Computed values

Task: estimate the PBE0@PBE result for a (010)-oriented surface of GeSi2N4 [P21/m] (7.4 Å film).
Answer: calculated energy gap 3.01 eV

Task: estimate the PBEsol result for a neutral missing Al atom in AlBP2 [R3m] (28-atom cell, from the pure elements).
Answer: energy of formation 2.16 eV

Task: estimate the PBE result for Cd substituting for Na in NaLuS2 [R-3m] (1 in 7).
Answer: substitutional energy 2.73 eV

Q: What does PBEsol give for neutral antisite Te on the Pt sublattice in PtTe [R-3m] (28-atom cell, Pt-rich) (remark: doubtful)?
A: The energy of formation is 1.77 eV.

Q: What does LDA give for B3 aluminum arsenide?
A: The V/N is 22.4 Å³ per atom.
In the lab, it shows a volume of 22.67 Å³/atom (diffraction).

Q: What does SevenNet-0+D3(BJ) (machine-learned potential) give for ordered Hf0.25Zr0.25Ti0.5O2 [Pmmm]?
A: The formation enthalpy is -3.25 eV atom⁻¹.

Q: What does r2SCAN give for a neutral missing N atom (next to 2 Nb and 4 Ti) in Ti2Nb2CN3 [Cmmm] (32-atom cell)?
A: The density of states within about 0.4 eV of the Fermi energy is 0.358 states/eV per atom.

Task: estimate the B3LYP result for Mn substituting for Al in AlTlS2 [P63/mmc] (1 in 8).
Answer: total spin moment per cell 4 μB and largest atomic spin magnetic moment 3.954 μB

Task: estimate the LDA result for an atomically thin sheet of Bi6Te6SeS2 (remark: doubtful: it includes the strain energy of another functional's geometry).
Answer: formation enthalpy -0.22 eV atom⁻¹

Task: estimate the PBEsol result for a (010) surface slab of cadmium stannate (about 10 Å thick).
Answer: a 3.195 Å, length of lattice vector b 5.565 Å and mean nearest-neighbour distance 2.095 Å

Task: estimate the PBE result for Al substituting for Sn (site 1 of 3) in Sn3Si5 [R3m] (1 in 12).
Answer: substitutional energy 0.15 eV

Task: estimate the vdW-DF-C09 result for a (001)-oriented surface of ruthenium dioxide [P42/mnm] (7.7 Å film).
Answer: density of states within about 0.2 eV of the Fermi energy 0.480 states/eV per atom

Task: estimate the MACE-MPA-0 (machine-learned potential) result for a (11-20)-oriented surface of ordered ZnSe0.5Te0.5 [P3m1] (6.2 Å film).
Answer: surface energy 0.21 J/m2

Q: What does PBE give for substitutional Si on the P site (next to 1 Ga and 3 In) in ordered In0.4Ga0.4Al0.2P [R3m] (5% Si)?
A: The a is 4.013 Å, the c is 49.66 Å, the ⟨dNN⟩ (dopant site, 4-fold coordination) is 2.505 Å and the relative change in volume per atom is 0.271 %.

Task: estimate the TPSS result for a neutral O vacancy (site 5 of 6) in SnSiGeO6 [P1] (27-atom cell, from the pure elements) (remark: doubtful: it includes the strain energy of another functional's geometry).
Answer: energy of formation 2.47 eV

Task: estimate the PBEsol result for L12 Pt3Ag.
Answer: density of states within about 0.4 eV of the Fermi energy 0.870 states/eV per atom, orientationally averaged unscreened plasma frequency 6.609 eV, ρ × λ (directional average) 6.689 10⁻¹⁶ Ω m² and mixing energy relative to Pt and Ag in the Fm-3m structure 27.64 meV atom⁻¹

Q: What does MACE-MPA-0 (machine-learned potential) give for ordered NaTa0.5Nb0.5O3 [R3]?
A: The V/N is 12.4 Å³ per atom.

Task: estimate the PBE result for FeNi [C2/m].
Answer: V/N 11.4 Å³ per atom
In experiments on FeNi (P4/mmm), the volume is 11.49 Å³/atom (diffraction).

Task: estimate the PBE+D3(BJ) result for a sheet of VSnSe4 [P2/m] (2 layers).
Answer: mean nearest-neighbour distance 2.529 Å, thickness between the outermost atoms 8.979 Å and mean interlayer distance 5.823 Å

Task: estimate the vdW-DF-cx result for an atomically thin sheet of SnZrSe4 [C2/m] (1 layer) (remark: doubtful: it includes the strain energy of another functional's geometry).
Answer: formation enthalpy -0.72 eV atom⁻¹

Task: estimate the PBE result for Al3Ga2ScN6 [C2/m].
Answer: V/N 9.4 Å³ per atom

Q: What does PET-MAD-S 1.6 (machine-learned potential) give for AuGe2 [Fm-3m]?
A: The V/N is 20.5 Å³ per atom.

Q: What does HSE06 give for P-gold(I) bromide?
A: The calculated minimum direct energy gap is 2.520 eV.

Task: estimate the LDA result for ordered YIn0.5Al0.5O3 [R3] (remark: doubtful).
Answer: hole eff. mass (directional harmonic avg.) 2.102 m_e

Task: estimate the PBE+D3(BJ) result for a neutral S vacancy (site 3 of 7) in W4S7Te [P3m1] (36-atom cell).
Answer: average outward relaxation of the first-neighbor shell around the defect -0.028 Å and maximum displacement of a host atom from its unrelaxed position 0.033 Å

Task: estimate the HSE06 result for substitutional Pt on the Li site in LiRbSe [P4/nmm] (1 in 8).
Answer: calculated energy gap between occupied and unoccupied states 1.162 eV, total spin moment per cell 1 μB and largest atomic spin magnetic moment 0.595 μB

Task: estimate the PBE result for a (11-20)-oriented surface of rhombohedral bismuth (11.5 Å film) (remark: doubtful).
Answer: density of states within about 0.2 eV of the Fermi energy 0.124 states/eV per atom

Q: What does PBE give for a (0001)-oriented surface of Ru3Mo [P63/mmc] (4.3 Å film)?
A: The calculated energy gap is 0.00 eV.

Q: What does PBE give for Sn3GeO8 [I-42m]?
A: The a is 5.005 Å, the c is 10.84 Å, the crystallographic density Dx is 6.810 g cm⁻³, the mean nearest-neighbour distance is 1.955 Å and the mean nearest-neighbour (NN) distance of tin for a coordination number of 4 is 2.087 Å.

Task: estimate the MACE-MPA-0 (machine-learned potential) result for Ni3Pd2Co [Amm2].
Answer: formation enthalpy 0.03 eV atom⁻¹

Task: estimate the PBE result for a (100)-oriented surface of Ni4Fe [C2/m] (3.6 Å film).
Answer: work function 4.87 eV
Experiment gives Ni4Fe (Fm-3m) a work function of 5 eV.

Task: estimate the LDA result for a (010)-oriented surface of NiCoSi2 [Pmc21] (11.5 Å film).
Answer: density of states within about 0.2 eV of the Fermi energy 0.488 states/eV per atom